DFT results

With PBEsol, we obtain for Ba2TiRuO6 [Fm-3m] a B0 of 182 GPa. With r2SCAN+rVV10, we obtain for orthorhombic CoPd3Si8 [#47] a N(E) within ~0.4 eV of EF of 0.213 states/eV per atom. Calculations on tetragonal PbZnGeSe4 [#82] with r²SCAN yield a D_calc of 5.264 g/cm3, a mean nearest-neighbour distance of 2.477 Å, a lattice constant a of 5.540 Å, a c-axis lattice parameter of 13.59 Å and a mean bond length between the Ge site and its 4 nearest neighbours of 2.378 Å. Measurements on Li3PO4 (Pnma) find a volume of 9.93 Å³/atom (diffraction). Calculations on Li3PO4 [Pnma] with LDA yield an atomic volume of 9.5 Å³/atom.